Computed values

1. LiNbO3-type ZnTiO3 (R3c), In substituting for Zn, 1 in 8: r2SCAN+rVV10 calculated maximum bandgap in the neighbourhood of the Fermi energy 3.124 eV, calculated E$_{LUMO}$ − E$_{HOMO}$ 0.000 eV [measured: undoped ZnTiO3 (R-3): band gap = 3.1 eV]
2. LN-type zinc tin trioxide, Bi substituting for Zn, 1 in 8: HSE06 calculated maximum bandgap in the neighbourhood of the Fermi energy 2.142 eV, calculated E$_{LUMO}$ − E$_{HOMO}$ 0.000 eV [measured: undoped ZnSnO3 (R3c): band gap = 3.4 eV]
3. trigonal Mg$_{3}$MnN$_{3}$ (P3): N12-SX calculated maximum bandgap in the neighbourhood of the Fermi energy 2.156 eV, calculated E$_{LUMO}$ − E$_{HOMO}$ 2.156 eV, highest spin moment of any atom 1.677 μB
4. orthorhombic ZnTa$_{2}$SO$_{5}$ (Amm2), close pair: LDA calculated maximum bandgap in the neighbourhood of the Fermi energy 1.169 eV, calculated E$_{LUMO}$ − E$_{HOMO}$ 1.169 eV
5. monoclinic Ga$_{4}$Al$_{8}$P$_{11}$Se (Cm): r2SCAN-L calculated maximum bandgap in the neighbourhood of the Fermi energy 1.652 eV, calculated E$_{LUMO}$ − E$_{HOMO}$ 0.000 eV
6. trigonal In$_{2}$GaPAs$_{2}$ (P3m1), Al substituting for In (site 3 of 4), 1 in 12: HSE06 calculated maximum bandgap in the neighbourhood of the Fermi energy 0.541 eV, calculated E$_{LUMO}$ − E$_{HOMO}$ 0.541 eV
7. alpha-PbO2-type germanium oxide (Pbcn), Be substituting for Ge, 1 in 16: RS-DDH calculated maximum bandgap in the neighbourhood of the Fermi energy 2.043 eV, total magnetic moment per cell 2 μB, highest spin moment of any atom 0.477 μB [measured: undoped GeO2 (rutile, P42/mnm): band gap = 4.68 eV (10 K, optical absorption)]
8. monoclinic nickel(II) tungstate, Cl substituting for O (next to 1 Ni and 2 W), 1 in 16: HISS (remark: not the ground state) calculated maximum bandgap in the neighbourhood of the Fermi energy 2.331 eV, calculated E$_{LUMO}$ − E$_{HOMO}$ 1.966 eV, total magnetic moment per cell 7 μB, highest spin moment of any atom 1.774 μB [measured: undoped NiWO4 (wolframite, P2/c): band gap = 2.97 eV]
9. Sc15SnO24 (C2): HSE06 calculated maximum bandgap in the neighbourhood of the Fermi energy 3.764 eV, calculated E$_{LUMO}$ − E$_{HOMO}$ 1.112 eV, highest spin moment of any atom 0.234 μB
10. Cu2HgSiSe4 (Pmn21): HSE12 calculated maximum bandgap in the neighbourhood of the Fermi energy 1.452 eV, calculated E$_{LUMO}$ − E$_{HOMO}$ 1.452 eV
11. monoclinic Mg$_{3}$Sn$_{5}$O$_{8}$ (Pm), neutral missing Sn atom (site 5 of 5), 32-atom cell: rVV10 calculated maximum bandgap in the neighbourhood of the Fermi energy 0.751 eV, calculated E$_{LUMO}$ − E$_{HOMO}$ 0.173 eV
12. tetragonal palladium(II) oxide chloride (I4$_{1}$/amd), N substituting for O, 25% N: mTASK calculated maximum bandgap in the neighbourhood of the Fermi energy 1.141 eV, calculated E$_{LUMO}$ − E$_{HOMO}$ 0.000 eV
13. rhombohedral Cd$_{5}$HgSSe$_{5}$ (R3), Sb substituting for Se (site 2 of 3), 1 in 20: PBEsol0 calculated maximum bandgap in the neighbourhood of the Fermi energy 1.376 eV, calculated E$_{LUMO}$ − E$_{HOMO}$ 1.376 eV, total magnetic moment per cell 1 μB, highest spin moment of any atom 0.388 μB
14. stannite-type Cu$_{2}$ZnSiTe$_{4}$: r2SCAN+D4 calculated maximum bandgap in the neighbourhood of the Fermi energy 0.520 eV, calculated E$_{LUMO}$ − E$_{HOMO}$ 0.520 eV [measured: band gap = 1.47 eV (stannite, 300 K, direct)]
15. monoclinic NbTeBr$_{3}$ (P2/c): DSH calculated maximum bandgap in the neighbourhood of the Fermi energy 2.084 eV, calculated E$_{LUMO}$ − E$_{HOMO}$ 2.084 eV
16. cinnabar-type mercuric selenide (P3$_{2}$21), Mo substituting for Hg, 1 in 12: HSE06 (remark: doubtful: the moment doesn't fit the electron count, so bands are partly filled on this k-mesh) calculated maximum bandgap in the neighbourhood of the Fermi energy 0.963 eV, calculated E$_{LUMO}$ − E$_{HOMO}$ 0.000 eV, total magnetic moment per cell 2.5 μB, highest spin moment of any atom 2.351 μB [measured: undoped HgSe (F-43m): band gap = 0.0 eV (zero-gap material)]
17. Sr2PbO4-type cadmium orthostannate, Ge substituting for Sn, 1 in 4: HSE06 calculated maximum bandgap in the neighbourhood of the Fermi energy 2.140 eV, calculated E$_{LUMO}$ − E$_{HOMO}$ 2.140 eV
18. orthorhombic Zr$_{3}$WN$_{6}$ (Cmc2$_{1}$), Nb substituting for W, 1 in 4: HSE06 calculated maximum bandgap in the neighbourhood of the Fermi energy 2.452 eV, calculated E$_{LUMO}$ − E$_{HOMO}$ 0.000 eV
19. CuPN2 (I-42d): N12-SX calculated maximum bandgap in the neighbourhood of the Fermi energy 3.191 eV, calculated E$_{LUMO}$ − E$_{HOMO}$ 3.191 eV
20. trigonal In$_{6}$Se$_{5}$S (P3m1), Cl substituting for S, 1 in 4: RS-DDH (remark: doubtful) calculated maximum bandgap in the neighbourhood of the Fermi energy 0.669 eV
21. orthorhombic bismuth trioxide (Pbcn), Ge substituting for Bi, 6.25% Ge: HSE06 calculated maximum bandgap in the neighbourhood of the Fermi energy 2.748 eV, calculated E$_{LUMO}$ − E$_{HOMO}$ 0.000 eV [measured: Bi2O3 (phase not stated): band gap = 2.8 eV (n-type)]
22. monoclinic PbSnSSe (Cm): HSE12 (remark: doubtful) calculated maximum bandgap in the neighbourhood of the Fermi energy 0.676 eV, calculated E$_{LUMO}$ − E$_{HOMO}$ 0.676 eV
23. monoclinic Fr$_{2}$Na$_{3}$Br$_{5}$ (C2/m), neutral missing Na atom (6-fold site), 30-atom cell: HSE06 calculated maximum bandgap in the neighbourhood of the Fermi energy 4.604 eV, total magnetic moment per cell 1 μB, highest spin moment of any atom 0.184 μB
24. tetragonal Ra$_{2}$TeF$_{2}$ (I4/mmm): HSE06 calculated maximum bandgap in the neighbourhood of the Fermi energy 3.307 eV, calculated E$_{LUMO}$ − E$_{HOMO}$ 3.307 eV